At the optB86b-vdW level, the Ce-Co-In compound CeCoIn$_{5}$ [P4/mmm] shows a m$_{spin}$(Ce) of 0.74 μ_B and a m$_{spin}$(Co) of 0.01 μ_B.
Measurements on CeIn3 (Pm-3m) find an ordered moment of 0.48 μB (for Ce, neutron diffraction). According to r2SCAN, CeIn3 [Pm-3m] has a m$_{spin}$(Ce) of 0.98 μ_B.
At the r2SCAN level, CeOs4P12 [Im-3] shows a m$_{spin}$(Ce) of 0.56 μ_B.
At the AM05 level, the Ce-Ir compound CeIr$_{2}$ [Fd$\bar{3}$m] shows a m$_{spin}$(Ce) of 0.00 μ_B.
According to PBE0, CeNi2Al3 [P6/mmm] has a m$_{spin}$(Ce) of 0.98 μ_B.
In the lab, CeAl2 (Fd-3m) shows an ordered moment of 0.89 μB (for Ce, maximum value in modulated-moment structure). At the revTPSS level, C15 CeAl$_{2}$ shows a m$_{spin}$(Ce) of 0.77 μ_B.
At the HSE06 level, CePO4 [P21/c] shows a m$_{spin}$(Ce) of 0.95 μ_B.
According to r²SCAN+D4, the Ce-Pt compound CePt [Cmcm] has a m$_{spin}$(Ce) of 0.93 μ_B.
When CeCu2Si2 (I4/mmm) is measured, the ordered moment is 0.1 μB (for Ce, spin-density wave, stoichiometric, approximate, neutron scattering). According to r²SCANh, tetragonal CeCu2Si2 [I4/mmm] has a m$_{spin}$(Ce) of 0.95 μ_B.
Experiment gives CeC2 (I4/mmm) an ordered moment of 1.74 μB (for Ce, at 5 K, by neutron diffraction, on a powder). At the OFR2 level, tetragonal CeC$_{2}$ shows a m$_{spin}$(Ce) of 0.00 μ_B.
Experimentally, CeNiC2 (Amm2) has an ordered moment of 0.25 μB (orthorhombic CeNiC2 type, for Ce, neutron diffraction). At the PBEsol level, cerium nickel carbide (CeNiC$_{2}$) [Amm2] shows a m$_{spin}$(Ce) of 0.00 μ_B.
At the r²SCAN0 level, tetragonal CeRu2Si2 [I4/mmm] shows a m$_{spin}$(Ce) of 0.99 μ_B.